Simulation summary

* hexagonal Cu3Zn (P-6m2): DFT (PBEsol) resistivity ρ at 300 K 4 μΩ·cm
* tetragonal SrLaPd2 (P4/mmm): DFT (PBEsol) resistivity ρ at 300 K 18 μΩ·cm
* rhombohedral BaAuZn2 (R3m): DFT (PBEsol) resistivity ρ at 300 K 33 μΩ·cm
* HfTaAg (P4/nmm): DFT (r2SCAN) resistivity ρ at 300 K 29 μΩ·cm
* monoclinic ZrZnGa (C2/m), on the lattice of ZrAuGa: DFT (r2SCAN) resistivity ρ at 300 K 35 μΩ·cm
* TaPd2 (Immm): DFT (r2SCAN) resistivity ρ at 300 K 16 μΩ·cm
* tetragonal YPd6Zn (P4/mmm): DFT (r2SCAN) resistivity ρ at 300 K 27 μΩ·cm
* LaCuSi2 (R-3m): DFT (PBEsol) resistivity ρ at 300 K 27 μΩ·cm
* tetragonal NbSiAs (P4/nmm), -1% biaxial strain in the (110) plane: DFT (r2SCAN) resistivity ρ at 300 K 38 μΩ·cm; vs measured: unstrained NbSiAs (P4/nmm): resistivity = 410 μΩ cm (300 K)
* TaNb2Si6 (C222): DFT (PBEsol) resistivity ρ at 300 K 32 μΩ·cm
* hexagonal MgHf4InN2 (P-6m2), on the lattice of MgTi4InN2: DFT (r2SCAN) resistivity ρ at 300 K 37 μΩ·cm
* tetragonal CaPd2Zn2 (I4/mmm): DFT (r2SCAN) resistivity ρ at 300 K 11 μΩ·cm
* MgNiP (P-6m2): DFT (PBEsol) resistivity ρ at 300 K 11 μΩ·cm
* hexagonal Ti3MoN4 (P-6m2), on the lattice of W3MoN4: DFT (r2SCAN) resistivity ρ at 300 K 68 μΩ·cm
* orthorhombic Au2As (Immm): DFT (PBEsol) resistivity ρ at 300 K 35 μΩ·cm
* rhombohedral ScHfN2 (R-3m): DFT (r2SCAN) resistivity ρ at 300 K 11 μΩ·cm